Calculated properties

1. Sc4Se3Te3, Se_Te⁰ defect (3-fold site) in a sheet, supercell of 20 atoms: DFT (PBE) ionization potential (IP) 5.6 eV
2. GaAlAs2 in P1, neutral As vacancy (site 4 of 4), 32-atom cell: r2SCAN meta-GGA avg. 1NN radial relaxation around the defect (+ outward, − inward) -0.255 Å, maximum displacement of a host atom from its unrelaxed position 0.434 Å
3. intermetallic LaBi, (001) slab, thickness of about 10 Å, with substitution of the outermost La by Lu: HSE06 hybrid DFT computed band gap 0.0 eV
4. indium aluminum phosphide (InAl3P4) in P3m1, P_i⁰ defect, supercell of 32 atoms: DFT (PBE) (remark: doubtful) total magnetization of the cell 0.114 μB, maximum local spin moment 0.016 μB
5. GeAsSe, Al substituting for Ge (site 2 of 2) in a sheet, 1 in 8: MACE-MPA-0 (machine-learned potential) ΔE_sub -1.0 eV
6. Ga3AlP3As in P3m1, neutral Ga vacancy (next to 3 As and 1 P), 32-atom cell: r2SCAN meta-GGA (remark: doubtful: the moment doesn't fit the electron count, so bands are partly filled on this k-mesh) total magnetization of the cell 1.149 μB, maximum local spin moment 0.309 μB
7. molybdenum chromium carbide (MoCrC2) in P6_3/mmc, Hf_Mo defect, 1 out of 8: DFT (PBE) (remark: doubtful: it includes the strain energy of another functional's geometry) ΔE_sub 0.2 eV
8. rock-salt VC in Fm-3m, N substituting for C, 1 in 16: DFT (PBEsol) ΔE_sub -1.5 eV
9. Mo, (1 1 0)-oriented surface, film 8.9 angstroms in thickness: r2SCAN+SOC work function φ 4.7 eV [experiment: work function 4.95 eV ((110) face)]
10. hafnium zirconium oxide (HfZrO4) in Pmn2_1, Ti_Zr defect, 1 out of 4: DFT (PBEsol) computed largest Eg near the Fermi energy 2.684 eV, computed energy gap between occupied and unoccupied states 2.684 eV
11. Al2NP in P3m1, Zn_Al defect (3-fold site), 1 out of 18: DFT (PBE) computed energy gap between occupied and unoccupied states 0.000 eV
12. intermetallic MgCuAl2, (001) slab, thickness of about 11 Å, with substitution of the outermost Al by Ga: DFT (PBEsol) (remark: doubtful) density of electronic states g(E) within roughly 0.2 eV on either side of the Fermi level 0.489 states/eV per atom
13. PbSiCS in R3m, sheet, 2 layers: revPBE+D3(BJ)+SOC harmonic mean of the directional hole effective masses 0.560 m0
14. intermetallic In6Sn in C2/m, (1 0 0)-oriented surface, film 11.2 angstroms in thickness: r2SCAN meta-GGA density of electronic states g(E) within roughly 0.2 eV on either side of the Fermi level 0.534 states/eV per atom
15. indium gallium aluminum nitride (InGa4AlN6) in Cm, (0 1 0)-oriented surface, film 4.9 angstroms in thickness: DFT (PBE) E_surf 1.6 J/m^2
16. AlGaNP in P3m1, P_i⁰ defect, 32-atom supercell at +0.8% equibiaxial strain parallel to (0001), pure elements as reservoirs: DFT (PBE) formation energy E_f 2.5 eV